Benchmark for Ho(SO4)(OH) (P21/c)

Volume: calculated: r2SCAN 10.87 Å³/atom | measured: 10.91 Å³/atom (100 K, diffraction)